{"compound": "monoclinic ZrO2", "space_group": "C2/m", "method": "r2SCAN", "remark": "without LO-TO splitting", "maximum zone-center phonon frequency (no LO-TO splitting) [cm^-1]": 769, "experimental value": "ZrO2 (monoclinic, P21/c): highest zone-centre phonon = 753 cm⁻¹ (powder, Raman spectroscopy)"}
{"compound": "tetragonal Zr2Ti", "space_group": "I4/mmm", "system": "lattice fixed to that of HfZr2", "method": "HSE06", "density of states within about 0.2 eV of the Fermi energy [states/eV per atom]": 1.303, "average band velocity magnitude at E_F [10⁵ m/s]": 2.975}